Computed values

DFT (r2SCAN) gives V5Ti (space group No. 10) a lattice parameter along the a axis of 4.363 Å, a lattice constant b of 3.023 Å, a lattice parameter c of 6.681 Å, a ρ_calc of 6.031 g/cm3, a mean nearest-neighbor separation of 2.531 Å and an average distance from Ti to its 14 nearest neighbors of 2.828 Å.

DFT (r2SCAN) predicts that NbRh3 (space group Pm-3m) (-1% biaxial strain in the (111) plane) has a lattice parameter along the a axis of 3.848 Å, a ρ_calc of 11.71 g/cm3, a mean nearest-neighbor separation of 2.707 Å, a shortest Nb nearest-neighbour distance of 2.707 Å, a longest center-to-vertex distance in the Nb coordination polyhedron of 2.735 Å and a strain component in the direction normal to (111) of 0.548 %. As measured, unstrained NbRh3 (L1_2, Pm-3m) has a = 3.865 Å.

DFT (PBEsol) gives Pb3MgS4 (space group No. 12) a lattice parameter along the a axis of 13.44 Å, a lattice constant b of 4.042 Å, a lattice parameter c of 7.107 Å, a ρ_calc of 6.780 g/cm3, a mean nearest-neighbor separation of 2.738 Å and a β (conventional cell) of 100.8 degrees.

DFT (r2SCAN) gives elpasolite AlLiK2H6 (at 3 GPa) a lattice parameter along the a axis of 7.573 Å, a ρ_calc of 1.808 g/cm3, a mean nearest-neighbor separation of 1.967 Å, a shortest K nearest-neighbour distance of 2.681 Å, a longest center-to-vertex distance in the K coordination polyhedron of 2.681 Å and a change in cell volume of -7.635 %. Experimentally, AlLiK2H6 (R-3m) at ambient pressure has a density of 1.571 g/cm³.

DFT (r2SCAN) predicts that CaNaAt3 (space group No. 194) (at 3 GPa) has a lattice parameter along the a axis of 8.164 Å, a lattice parameter c of 7.047 Å, a ρ_calc of 5.659 g/cm3, a mean nearest-neighbor separation of 3.292 Å, a shortest At nearest-neighbour distance of 3.093 Å and a longest center-to-vertex distance in the At coordination polyhedron of 3.093 Å.

DFT (r2SCAN) predicts that AlIn2BAs4 (space group No. 38) (at 4 GPa) has a lattice parameter along the a axis of 3.913 Å, a lattice constant b of 7.850 Å, a lattice parameter c of 11.39 Å, a ρ_calc of 5.383 g/cm3, a mean nearest-neighbor separation of 2.296 Å and a shortest B nearest-neighbour distance of 2.117 Å.

hybrid DFT (HSE06) gives CoIr3Sb4Te4 (space group R3) (-1.2% biaxial strain in the (0001) plane) a lattice parameter along the a axis of 8.889 Å, a lattice parameter c of 11.12 Å, a ρ_calc of 10.69 g/cm3, a mean nearest-neighbor separation of 2.585 Å, a shortest Te nearest-neighbour distance of 2.572 Å and a longest center-to-vertex distance in the Te coordination polyhedron of 2.785 Å.

DFT (r2SCAN) predicts that ordered In0.6Al0.4As (space group No. 160) (+1.5% uniaxial strain along [0001]) has a lattice parameter along the a axis of 4.181 Å, a lattice parameter c of 52.29 Å, a ρ_calc of 4.865 g/cm3, a mean nearest-neighbor separation of 2.548 Å, a shortest Al nearest-neighbour distance of 2.466 Å and a longest center-to-vertex distance in the Al coordination polyhedron of 2.535 Å.

DFT (r2SCAN) predicts that PbSn2Si (space group No. 122) (-1% uniaxial strain along [110]) has a lattice parameter along the a axis of 6.362 Å, a lattice parameter c of 12.69 Å, a ρ_calc of 6.114 g/cm3, a mean nearest-neighbor separation of 2.687 Å, a shortest Sn nearest-neighbour distance of 2.618 Å and a longest center-to-vertex distance in the Sn coordination polyhedron of 2.902 Å.

DFT (r2SCAN) predicts that CoPt2Al4 (space group R-3m) (+1.2% biaxial strain in the (0001) plane) has a lattice parameter along the a axis of 4.219 Å, a lattice parameter c of 20.14 Å, a ρ_calc of 8.935 g/cm3, a mean nearest-neighbor separation of 2.536 Å, a shortest Co nearest-neighbour distance of 2.554 Å and a longest center-to-vertex distance in the Co coordination polyhedron of 2.931 Å.

DFT (r2SCAN) predicts that YWN3 (space group R3c) (-1% uniaxial strain along [11-20]) has a lattice parameter along the a axis of 5.560 Å, a lattice parameter c of 13.81 Å, a ρ_calc of 8.562 g/cm3, a mean nearest-neighbor separation of 1.961 Å, a shortest W nearest-neighbour distance of 1.848 Å and a longest center-to-vertex distance in the W coordination polyhedron of 1.891 Å.

DFT (r2SCAN) predicts that Ti2RhSi2 (space group P4/mbm) has a lattice parameter along the a axis of 6.108 Å, a lattice parameter c of 3.891 Å, a ρ_calc of 5.829 g/cm3 and a mean nearest-neighbor separation of 2.457 Å.

DFT (r2SCAN) gives calcite calcium carbonate (+1.5% biaxial strain in the (10-10) plane) a lattice parameter along the a axis of 4.988 Å, a lattice parameter c of 17.21 Å, a ρ_calc of 2.651 g/cm3, a mean nearest-neighbor separation of 1.508 Å, a shortest Ca nearest-neighbour distance of 2.368 Å and a longest center-to-vertex distance in the Ca coordination polyhedron of 2.385 Å. Experiment gives unstrained CaCO3 (calcite, R-3c) a = 4.988, c = 17.052 Å (298 K, powder XRD) and a density of 2.72 g/cm³ (specific gravity).

hybrid DFT (HSE06) gives rock-salt YN (space group Fm-3m) a lattice parameter along the a axis of 4.882 Å, a ρ_calc of 5.876 g/cm3, a mean nearest-neighbor separation of 2.441 Å, a shortest N nearest-neighbour distance of 2.441 Å and a longest center-to-vertex distance in the N coordination polyhedron of 2.441 Å. Measurements on it find a = 4.877 Å (NaCl type, 296 K) and a density of 5.89 g/cm³ (X-ray density).

DFT (r2SCAN) predicts that orthorhombic ruthenium diboride (+0.5% biaxial strain in the (100) plane) has a lattice parameter along the a axis of 2.858 Å, a lattice constant b of 4.666 Å, a lattice parameter c of 4.059 Å, a ρ_calc of 7.528 g/cm3, a mean nearest-neighbor separation of 1.934 Å and a shortest B nearest-neighbour distance of 1.820 Å. In the lab, RuB2 (Pmmn) shows a = 2.865, b = 4.645, c = 4.045 Å (diffraction, on the paper's own axes). In the lab, unstrained RuB2 (Pmmn) shows a density of 7.567 g/cm³ (X-ray).

hybrid DFT (HSE06) predicts that ScY2N3 (space group No. 71) has a lattice parameter along the a axis of 3.357 Å, a lattice constant b of 4.778 Å, a lattice parameter c of 10.09 Å, a ρ_calc of 5.433 g/cm3, a mean nearest-neighbor separation of 2.340 Å and an average distance from Sc to its 6 nearest neighbors of 2.338 Å.

HSE06+D3 predicts that krypton (space group No. 223) has a lattice parameter along the a axis of 7.757 Å, a ρ_calc of 2.385 g/cm3, a mean nearest-neighbor separation of 3.993 Å, a shortest Kr nearest-neighbour distance of 3.878 Å and a longest center-to-vertex distance in the Kr coordination polyhedron of 4.750 Å. As measured, Kr (fcc, Fm-3m) has a density of 3000 kg/m³.

DFT (r2SCAN) gives CaGeN (space group No. 129) (+3% uniaxial strain along [001]) a lattice parameter along the a axis of 3.624 Å, a lattice parameter c of 7.384 Å, a ρ_calc of 4.339 g/cm3, a mean nearest-neighbor separation of 2.061 Å, a shortest N nearest-neighbour distance of 1.855 Å and a longest center-to-vertex distance in the N coordination polyhedron of 1.855 Å.

DFT (r2SCAN) gives Ga3AgBa (space group No. 107) (+2.4% biaxial strain in the (001) plane) a lattice parameter along the a axis of 4.646 Å, a lattice parameter c of 10.93 Å, a ρ_calc of 6.400 g/cm3, a mean nearest-neighbor separation of 2.856 Å, a shortest Ag nearest-neighbour distance of 2.686 Å and a longest center-to-vertex distance in the Ag coordination polyhedron of 2.692 Å.

DFT (r2SCAN) gives lithium hydride (space group No. 160) (-4.5% biaxial strain in the (0001) plane) a lattice parameter along the a axis of 2.662 Å, a lattice parameter c of 14.50 Å, a ρ_calc of 0.890 g/cm3, a mean nearest-neighbor separation of 1.937 Å, a shortest Li nearest-neighbour distance of 1.928 Å and a longest center-to-vertex distance in the Li coordination polyhedron of 2.000 Å. When unstrained LiH (Fm-3m) is measured, the density is 0.77 g/cm³ (293 K, approximate).

DFT (PBEsol) gives TbTlSe2 (space group R-3m) a lattice parameter along the a axis of 4.128 Å, a lattice parameter c of 22.74 Å, a ρ_calc of 7.739 g/cm3, a mean nearest-neighbor separation of 2.957 Å and an average distance from Tb to its 6 nearest neighbors of 2.859 Å. In the lab, it shows a = 4.21, c = 23.13 Å (α-NaFeO2 type). In the lab, TbTlSe2 (monoclinic) shows a density of 7.22 g/cm³ (X-ray).

hybrid DFT (HSE06) predicts that NbLa2KO6 (space group No. 12) (-1% biaxial strain in the (001) plane) has a lattice parameter along the a axis of 12.62 Å, a lattice constant b of 5.722 Å, a lattice parameter c of 8.970 Å, a ρ_calc of 5.395 g/cm3, a mean nearest-neighbor separation of 2.117 Å and a shortest K nearest-neighbour distance of 2.601 Å.

hybrid DFT (HSE06) gives YMoN3 (space group P21/m) a lattice parameter along the a axis of 5.544 Å, a lattice constant b of 3.654 Å, a lattice parameter c of 7.976 Å, a ρ_calc of 4.955 g/cm3, a mean nearest-neighbor separation of 1.929 Å and a β (conventional cell) of 109.8 degrees.

DFT (PBEsol) predicts that AlB4N3P2 (space group No. 44) has a lattice parameter along the a axis of 2.981 Å, a lattice constant b of 14.79 Å, a lattice parameter c of 4.185 Å, a ρ_calc of 3.135 g/cm3 and a mean nearest-neighbor separation of 1.710 Å.